magnesium molybdate (#141) by r2SCAN → volume 12.5 Å³/atom [observed: MgMoO4 (C2/m): volume 13.23 Å³/atom (293 K, diffraction)]
Li3GaGeO5 (Pna21) by r2SCAN → shear modulus 47.2 GPa, Young's modulus 119 GPa, Poisson ratio 0.26, density 3.81 g/cm³, hydrostatic bulk modulus 84.0 GPa, universal anisotropy index 0.04